Computed values

Ir3Ge in I4/mcm, (110) surface, ending in half a plane of Ir2Ge2 over Ir by r2SCAN => work function 4.81 eV
AgBiSCl₂ in Cmcm, orthorhombic, O_Cl, growth conditions most conducive to defect formation by r²SCAN with HSE06 band edges (remark: further charges may be stable) => formation energy with Fermi level at valence band top (charge -1) 1.89 eV
3R-CuInO₂, (11-20)-oriented surface, terminated by CuInO₂ over CuInO₂, from the bulk band edges by r2SCAN => electron affinity 3.71 eV
Bi₂SiO₅ in Cmc2₁, orthorhombic, Oᵢ by r²SCAN with HSE06 band edges (remark: further charges may be stable) => transition level above valence band (+3/+2) 0.29 eV, transition level below conduction band (+3/+2) 3.73 eV, transition level above valence band (+2/0) 0.66 eV, transition level below conduction band (+2/0) 3.36 eV, transition level above valence band (-1/-2) 1.71 eV, transition level below conduction band (-1/-2) 2.32 eV
La2HfSe5 in Pnma, (100) surface, ending in Se over Se and 2 La, from the bulk band edges by r2SCAN => electron affinity 3.37 eV
stannite-type Cu₂MnSnS₄, (001)-oriented surface, terminated by a half-occupied layer of Cu over 2 S, from the bulk band edges by r2SCAN => electron affinity 4.51 eV
GeS in P4/nmm, tetragonal, (101)-oriented surface, terminated by S over Ge, from the bulk band edges by HSE06 => electron affinity 3.95 eV; vs expt.: GeS (Pnma): electron affinity 4.11 eV (photoemission ionisation energy minus band gap)
PdTe₅ in P2/m, monoclinic, (100)-oriented surface, terminated by Te over Te and PdTe by r²SCAN+rVV10 => outer atoms move out from slab middle (Te) 0.08 Å
ZrS₂ in P6₃mc, hexagonal, Ta_Zr by r²SCAN+rVV10 with HSE06 band edges (remark: further charges may be stable) => unpaired electrons (charge +1) 0.00, unpaired electrons (charge 0) 1
zinc-blende CdSe in F-43m, cubic, In_Cd, growth conditions most conducive to defect formation by r²SCAN+rVV10 with HSE06 band edges => formation energy with Fermi level at valence band top (charge +1) -1.24 eV, formation energy with Fermi level at valence band top (charge 0) 0.26 eV
Cu3Au-type TaIr₃, (110)-oriented surface, terminated by a half-occupied layer of Ir over TaIr by r2SCAN => surface energy 3.43 J/m²
RbSn₂(PO₄)₃ in R-3, rhombohedral, N_O, at (0.09, 0.86, 0.7), Wyckoff 18f, defect E_form minimized over allowed chemical potentials by r²SCAN with HSE06 band edges => formation energy with Fermi level in mid gap 2.69 eV
ZnₓMn₁₋ₓS (x = 0.75) in F-43m, cubic, random mixed crystal by r2SCAN => mean sizes of spin moments in atomic spheres (Mn) 4.15 μB
LuV₂O₆ in P-1, triclinic, (001)-oriented surface, terminated by O over O and V, from the bulk band edges by r²SCAN+U => electron affinity 4.54 eV
Ga4As3P in P-43m, (210) surface, ending in half a plane of As over 2 Ga, from the bulk band edges by HSE06 => electron affinity 3.68 eV
Pb₃GeO₅ in P2₁, monoclinic, V_Ge by HSE06 => transition level above valence band (+3/+2) 0.39 eV, transition level below conduction band (+3/+2) 2.91 eV, transition level above valence band (-1/-2) 1.40 eV, transition level below conduction band (-1/-2) 1.91 eV, transition level above valence band (-2/-4) 1.79 eV, transition level below conduction band (-2/-4) 1.52 eV